First-principles data

1. H* on Si-precovered, Co/Si-terminated CoSi(100) (12.8 Si*/nm²), supercell area of 1.56 nm²: rev-vdW-DF2 (remark: this method missed its lab check on clean surfaces) formation energy w.r.t. H2 gas -0.57 eV
2. clean Si(001)-2x1, reaction SnH4(g) → SnH3* + H* (dissociative adsorption) at the two atoms of one dimer (bare Ge and bare Ge), 2.36 nm² supercell: transition-state theory on rev-vdW-DF2//r²SCAN+rVV10 (remark: r2SCAN+rVV10 missed its lab check on barriers) base-10 logarithm of the rate constant (s⁻¹) at 800 °C, with the adsorbed state as the initial state 11.1, base-10 logarithm of the rate constant (s⁻¹) at 1000 °C, with the adsorbed state as the initial state 11.2
3. Si-terminated fluorite NiSi2(111) roughened by a compact island of about half a monolayer of its own atoms, cleaved so that the top layer lies 0.78 Å above the next layer, (Ni), surface cell of 151 Å²: PBEsol + Boltzmann transport (remark: the same calculation in r2SCAN missed its lab check on pure metals) non-specularity 1 − p of electron scattering (0 if specular) 0.716, excess resistivity × film thickness per surface, thick-film limit 20.29 μΩ cm nm
4. HfO2 (polar orthorhombic, No. 29) doped with Lu and Nb on 12.5% and 12.5% of the cation sites respectively, σ = 0, single SQS configuration, Hf24Lu4Nb4O64: DFT-LDA (remark: not checked against measurements) ε∞ (mean) 5.37
5. Ru(0001) with a quarter monolayer of atomic oxygen adsorbed at hcp hollows in a (2×2) arrangement, C atom (in C11H13Hf; bonded to H, 2 C and Hf; one of 10 alike) of reacted HfCp2Me2 (split into C11H13Hf (on O) and CH3 (on Ru)), coverage = 0.99/nm2: RPBE ΔSCF on r²SCAN+rVV10 geometries (remark: its lab check passed, but had no case like this; other products may be lower) BE(C 1s) relative to the Fermi edge with single-line experimental calibration 284.69 eV
6. O-site Cl dopant in amorphous InGaZnO (In/Ga/Zn = 1/1/2), where the host O had bonds of 1.90, 2.08, 2.09 and 2.25 Å to Ga, Zn, In and Zn, respectively: HISS (remark: a learned potential made the glass; not checked against measurements; one site in one model) O vacancy filling energy relative to ½Cl2 (q = 0 empty, q = +1 filled, EF at the CBM, negative if exothermic) -1.29 eV, O vacancy filling energy relative to ½Cl2 (q = +2 empty, q = +1 filled, EF at the CBM, negative if exothermic) -2.10 eV
7. first intermediate in the aqueous cleavage of the Si-N bond of SiF3-NH2 (a cluster model of silicon nitride) by acid hydrolysis with H3O⁺, 3 further explicit waters, etchant at 1 mol/L, associative path; at this point: adduct: B3LYP-D4/C-PCM Si–N(leaving group) distance 1.727 Å, new Si–O bond length 1.947 Å, angle between the newly bound group and the leaving group at the reaction center 86 °
8. the third intermediate in the aqueous cleavage of the Si-N bond of Si(NH2)2F-NHSiH3 (a cluster model of silicon nitride) by H3PO4 with H3O⁺, 3 further explicit waters, etchant at 1 mol/L, its parts already together, associative path; at this point: adduct: B3LYP-D4/C-PCM Si–N(leaving group) distance 1.761 Å
9. Co–Se pair (neutral atoms, isolated), lowest electronic state found, relative to the separated-atom limit: scalar-relativistic Hartree-Fock (remark: not checked against measurements) interatomic potential energy U(r) at r = 0.25 Å 9486.4 eV, interatomic potential energy U(r) at r = 0.3 Å 6229.9 eV, interatomic potential energy U(r) at r = 0.35 Å 4193.9 eV, interatomic potential energy U(r) at r = 0.4 Å 2839.7 eV, interatomic potential energy U(r) at r = 0.45 Å 1994.3 eV, interatomic potential energy U(r) at r = 0.5 Å 1451.5 eV
10. Ru in place of one Al atom 5.4 Å below the Al-terminated Al3Ti(110) surface: RPBE on rescaled rev-vdW-DF2 geometries (remark: the same calculation in rev-vdW-DF2 missed its lab check on pure metals) E_sub (Ru replacing Al, solid Ru and Al as references) 0.27 eV
11. α-cristobalite SiO2(101) with 4.9 single silanols per nm², etch step (*NH)3SiF + HF(g) → (*NH)2SiF2 + *NH2 (HF breaking the Si-N back bond; NH in place of three of the site's O neighbours), 1.63 nm² cell: r²SCAN+rVV10 (remark: not checked against measurements) initial-state adsorption energy E_ads (negative values indicate binding) -0.68 eV, ΔE_rxn (separated reactants → product) -0.61 eV, ΔE (separated reactants → product, best site) -0.73 eV
12. CoCl on CoSi2(111) with Si termination and an Co precoverage of 2.7 per nm², supercell area of 1.12 nm²: rev-vdW-DF2 (remark: the program warned about an electronic state) shortest interfacial Co–Si bond, adsorbate Co to surface Si 2.29 Å, shortest adsorbate-surface Co-Co bond length 2.55 Å, shortest interfacial Cl–Co bond, adsorbate Cl to surface Co 2.33 Å, cobalt–chlorine bond length in the adsorbate 2.37 Å
13. wet chemical oxidation of the Si-Si bond in silicon (cluster model SiH2(SiH3)-SiH3) by aqueous ClO⁻, stepwise oxidative pathway, 1 M etchant, 3 added explicit waters: LC-ωPBE-D3(BJ)/SMD//B3LYP-D4 (remark: this method missed its lab check; the change with temperature is unreliable) per-bond log10 TST rate (rate in s⁻¹) for 1 M etchant at T = 80 °C -0.6
14. surface decomposition of CH3OH* to CH2OH* + H* on the Si termination of tetragonal-phase WSi2(112): RPBE//rev-vdW-DF2 activation energy (Ea) relative to the adsorbed reactant state 1.57 eV, transition-state energy relative to the gas-phase reactant 1.36 eV
15. 4H-SiC(0001), with one H on each top Si atom, after adsorbing 2.0 HF per nm², removal of one surface atom as SiF(g), 0.98 nm² supercell: r²SCAN+rVV10 (remark: not checked against measurements; a rebuilt layer, which a real surface needn't reach; an upper bound; on the hexagonally stacked one of this polytype's two terraces) minimum removal energy over the sites sampled, any ligands coming from the surface 8.94 eV
16. polar orthorhombic (Pca21) HfO2 with N on 6.25% of the anion sites and compensating vacancies on 3.12% of the O sites, stress-free, Hf32O58N4 cell: r²SCAN+rVV10 ⟨ε^S⟩, static relative permittivity 24.1, κ along the long axis a (static, fixed strain) 19.9, strain-clamped static dielectric constant εbb 24.7, εc at fixed strain (static, polar axis) 27.8
17. the reaction Rh(acac)3* → Rh(CH3C(O)CHC(CH2)O)(acac)2* + H* on Rh(111) precovered with 7.6 H per nm², 1.57 nm² cell, acac: acetylacetonate: harmonic transition-state theory on rev-vdW-DF2 (remark: this method missed its lab check on clean surfaces' barriers; may be too fast, as any rise to the separated fragments isn't counted) 200 °C forward rate constant, log10(k/s⁻¹) 8.0, 300 °C forward rate constant, log10(k/s⁻¹) 8.9, 400 °C forward rate constant, log10(k/s⁻¹) 9.5
18. gas-phase dissociation Si(NMe2)2(OMe) → Si(NMe2)2 + OCH3: PBE0-D3(BJ)//ωB97X-D3(BJ) (remark: not checked against measurements) 0 K bond dissociation energy 2.86 eV
19. dissociation of adsorbed SiBr3 into adsorbed SiBr2 and Br on Mo(110): optB88-vdW//rev-vdW-DF2 (remark: the same calculation in rev-vdW-DF2 missed its lab check; the saddle is mainly another motion than the bond's breaking; further bonds break past the saddle) activation energy (Ea) relative to the adsorbed reactant state 0.05 eV
20. Al on Mo's site in a stack of amorphous Al2O3 between Mo(110) electrodes, interface 1, first electrode layer from the oxide, 3 aluminum and 10 molybdenum neighbours, N = 8.9×10¹³ cm⁻²: LAK (remark: one site in one model; unstable Bader basins) Bader charge on Al 0.80 e
21. SiHCl3 adsorbed on bare Ir(111), coverage 0.98 per nm², intact: r²SCAN+rVV10 (remark: partly dissociated, with a bond stretched by over 18%; at best metastable, as a reacted form is lower in r2SCAN+rVV10) Q_Bader(adsorbate), net 0.02 e, ΔWF on adsorption -0.32 eV
22. gaseous CoBr, name: cobalt monobromide: r²SCAN-D4//ωB97X-D3(BJ) (remark: not checked against measurements) vertical electron affinity 1.55 eV
23. fluorinated m-ZrO2(-111) with 18.0 F/nm², reaction Zr* + F* + Si(CH3)3(OCH3)(g) → Zr(OCH3)* + SiF(CH3)3(g) at a top Zr atom (originally bonded to already come out onto the surface, 6.4 Å from its site, and has 6 F), 1.33 nm² supercell with the surface rebuilt: ωB97M-V//r²SCAN+rVV10 (remark: not checked against measurements; includes a rearrangement of the surface; the surface has many rebuilt forms, and lower ones may exist; the surface is metastable, as it has a lower form) reaction energy of ligand uptake -0.50 eV
24. monoclinic hafnium oxide, interstitial tungsten atom, charge +3, spin 1/2, about C1 symmetry, nucleus: O with 1 W at 2.05 Å and 4 Hf at 2.13 to 2.51 Å, 2.05 Å from the atom with the most spin: HSE06 hybrid DFT p-orbital spin population in the atom's PAW sphere 0.019 electrons
25. pristine Cu(111), reaction PhPO3H2 → C6H6O3P* + H* (by O-H scission; PhPO3H2 = phenylphosphonic acid), surface cell area 0.88 nm²: r²SCAN+rVV10 (remark: not checked against measurements) reaction energy from the separated reactants to the adsorbed products -2.00 eV
26. CaNi2Si (space group P6_3/mmc): r2SCAN meta-GGA lattice parameter along the a axis 3.962 Å, unit-cell edge length c 9.834 Å; vs measured: a = 4.004, c = 9.886 Å
27. elementary step C2H4* → CH2CH* + H* on Si-terminated MoSi2(10-11) (hexagonal phase): harmonic transition-state theory on RPBE//rev-vdW-DF2 200 °C forward rate constant, log10(k/s⁻¹) 3.8, 300 °C forward rate constant, log10(k/s⁻¹) 5.4, 400 °C forward rate constant, log10(k/s⁻¹) 6.5, lg(k_rev/s⁻¹) at 300 °C, site-normalised, unit coverages 8.4, log10 of the reactive uptake coefficient per gas-surface collision at T = 300 °C -4.4
28. polar orthorhombic (Pca21) ZrO2 with In on 12.5% of the cation sites and compensating vacancies on 3.12% of the O sites, stress-free, one quasi-random Zr28In4O62 cell: r²SCAN+rVV10 crystal volume per cation-sublattice site 34.15 Å³, average polar anion displacement relative to the fluorite structure 0.241 Å
29. Si(100)-(2×1):Cl with one Cl per dimer atom, reaction SiH3Cl → SiH3* + Cl* (opening one of the surface's Si-Si bonds), surface cell area 1.18 nm², p = 10 Pa: transition-state theory on rev-vdW-DF2//r²SCAN+rVV10 (remark: this method missed its lab check on sticking probabilities; with estimated vibrations) log10 of the rate constant from the adsorbed state in s⁻¹ at 250 °C -15.4
30. a shorted capacitor of wurtzite Al0.67Sc0.33N (0001) between Al-ended IrAl(001) electrodes, 8 cation planes thick, ordered alloy with zigzag chains of the rarer cation, CsCl-type IrAl strained to fit the film, abrupt single-domain model, at the interface that the polarization points away from: r²SCAN+rVV10 (remark: not checked against measurements; the electrode is strained by up to 5.7%) areal density of N(film)–Al(electrode) contacts 10.9 per nm², length of the shortest contact between nitrogen in the film and aluminum in the electrode 1.87 Å, mean separation of film N and electrode Al atoms in contact across the interface 1.94 Å, areal density of Sc(film)–Al(electrode) contacts 9.6 per nm², length of the shortest contact between scandium in the film and aluminum in the electrode 2.74 Å, mean separation of film Sc and electrode Al atoms in contact across the interface 3.05 Å
31. electron-impact cracking of CoF2(OH) gas to CoF(OH)⁺ + F + 2e⁻: ωB97M-V//ωB97X-D3(BJ) (remark: not checked against measurements) 0 K thermochemical limit for the reaction 13.27 eV
32. gas-phase dissociation MnMe(CO)3 → Mn(CO)3 + CH3: PBE0-D3(BJ)//ωB97X-D3(BJ) (remark: not checked against measurements; the double hybrid and the other functionals disagree; a ground state's spin is unsure) 0 K bond dissociation energy 1.86 eV